Calculated properties

Q: What does PET-OMAD-S (machine-learned potential) give for Na2BiH [I4mm]?
A: The mean atomic volume is 26.8 A^3/atom.

Task: estimate the LDA result for LuTiGa [P4/nmm].
Answer: mean atomic volume 19.1 A^3/atom

Task: estimate the PBEsol result for In2Ga2AsP2Sb [P2].
Answer: mean atomic volume 25.4 A^3/atom

Q: What does r2SCAN give for Rh4Sn3Pb5 [P-43m]?
A: The mean atomic volume is 23.1 A^3/atom.

Task: estimate the MACE-MPA-0+D3(BJ) (machine-learned potential) result for InNbS4 [P2/c].
Answer: mean atomic volume 20.6 A^3/atom

Q: What does r2SCAN give for Ta2CrMn [P4/mmm]?
A: The mean atomic volume is 14.4 A^3/atom.

Q: What does optB86b-vdW give for Pt2SSe2Te [P3m1]?
A: The mean atomic volume is 22.1 A^3/atom.

Q: What does HSE06 give for orthorhombic platinum silicide [Pnma] (biaxially strained by -1.5% in the (100) plane)?
A: The mean atomic volume is 14.7 A^3/atom.
When unstrained PtSi (Pnma) is measured, the volume is 14.95 Å³/atom (diffraction).

Task: estimate the LDA result for half-Heusler ZrCoAs (biaxially strained by +2.4% in the (001) plane).
Answer: mean atomic volume 16.1 A^3/atom

Task: estimate the r²SCAN+D3(BJ) result for HfPt2S3Se3 [P3m1].
Answer: mean atomic volume 21.0 A^3/atom

Task: estimate the PBEsol result for Hf2VW [Fm-3m].
Answer: mean atomic volume 17.9 A^3/atom

Task: estimate the PBEsol result for CsCaCuSe2 [Cmme].
Answer: mean atomic volume 32.1 A^3/atom